Calculated properties

| crystal | symmetry | case | experiment | method | remark | calculated band gap [eV] |
|---|---|---|---|---|---|---|
| tungsten nickel germanide (WNiGe) | P4/nmm, #129 | - | - | DFT-PBEsol | - | 0.0 |
| ScGe2SbTe5 | P3m1, #156 | -2% biaxial strain in the (0001) plane | - | GLLB-SC | - | 0.6 |
| MgZn2O3 | P3m1 | -1.2% biaxial strain in the (0001) plane | MgZn2O3 (alloy, P63mc): band gap 3.99 eV (film, optical transmission) | DFT (LDA) | - | 1.1 |
| CuAlW2O8 | P2 | - | - | DFT-r2SCAN | - | 0.8 |
| calcium stannate | R-3, #148 | - | band gap 4.4 eV (powder, optical absorption) | DFT-PBEsol | - | 3.0 |
| calcium indium phosphide (CaIn2P2) | P6_3/mmc, #194 | on the lattice of SrIn2P2 | - | HSE06@PBE | - | 1.0 |
| L12 trinickel aluminide | - | at 4 GPa | Ni3Al (Cu3Au type, Pm-3m) at ambient pressure: band gap 0 eV (a metal, no gap) | DFT-PBE | - | 0.0 |
| strontium titanium tin oxide (Sr2TiSnO6) | I4/m, #87 | - | - | HSE03 | - | 4.2 |
| cubic aluminum antimonide | - | +1.6% uniaxial strain along [110] | unstrained AlSb (F-43m): band gap 1.65 eV (300 K) | DFT-PBE | - | 1.1 |
| WMoS3Se | - | sheet, +0.8% uniaxial strain in its plane, at right angles to a shortest lattice vector | - | PBE0@PBE | - | 2.8 |
| fluorite-type lead(II) fluoride | - | -1.5% biaxial strain in the (111) plane | unstrained PbF2 (CaF2 type, Fm-3m): band gap 5.0 eV (approximate) | HSE06@PBE | - | 5.7 |
| Zr7P4O8 | P-1, #2 | - | - | HSE06@PBE | - | 1.4 |
| PbSnPBi | R3m | at 4 GPa | - | r2SCAN+rVV10 | - | 0.0 |
| MnFeNi2 | I-4m2 | +3.6% biaxial strain in the (001) plane, other dimensions held | - | DFT-PBE | not the ground state | 0.0 |
| NaNbO3 | R3m | - | NaNbO3 (orthorhombic perovskite, Pbcm): band gap 3.45 eV | GW (G0W0@PBE) | - | 3.9 |
| ordered CuIn0.5Ga0.5O2 | Pnnm, #58 | - | - | PBE0 | - | 2.5 |
| ScB5P6 | P-62m, #189 | at 2 GPa | - | GFN1-xTB (tight binding) | - | 0.2 |
| In3Cu5O4 | C2 | +1% biaxial strain in the (001) plane | - | DFT-PBEsol | - | 0.0 |
| CsAsCl4 | Cmmm, #65 | - | - | DFT (LDA) | - | 1.9 |
| TaAl3 | I4/mmm | on the lattice of VAl3 | unstrained TaAl3 (I4/mmm): band gap 0 eV (metallic, no gap) | RPBE | - | 0.0 |
| SrSnO3 | Pm-3m | on the lattice of SrRuO3 | unstrained SrSnO3 (perovskite, Pnma): optical gap 4.06 eV | DFT-PBEsol | - | 3.0 |
| germanium difluoride | Fm-3m, #225 | - | - | MS2 | - | 3.9 |
| GaAlN2 | P3m1 | P3m1 order with 17% unlike pairs | - | DFT-PBE | - | 2.6 |
| YSc4InN6 | Cm | +2% biaxial strain in the (100) plane | - | DFT-r2SCAN | - | 0.8 |
| intermetallic LiNiAl2 | Fm-3m, #225 | - | - | WC | - | 0.0 |
| indium gallium aluminum arsenide (InGa4AlAs6) | R3, #146 | - | - | HSE06@PBE | - | 1.1 |
| zinc silicon nitride | R-3m, #166 | -3% biaxial strain in the (0001) plane | - | HSE06@PBE | - | 3.9 |
| GaIn2BP4 | Cm, #8 | at 4 GPa | - | HSE06@PBE | - | 0.6 |
| tantalum niobium vanadium nitride (TaNbVN3) | P3m1, #156 | -1.5% uniaxial strain along [0001] | - | DFT-PBEsol | - | 0.0 |
| ordered Hf0.5Zr0.5O2 | P-4m2, #115 | -1.5% biaxial strain in the (001) plane | - | HSE06@PBE | - | 6.3 |
| ordered MgCl1.5Br0.5 | P3m1, #156 | - | - | HSE06@PBE | - | 5.8 |
| tetragonal hafnia | - | at 10 GPa | HfO2 (P21/c) at ambient pressure: band gap 5.9 eV | HSE06@PBE | - | 6.4 |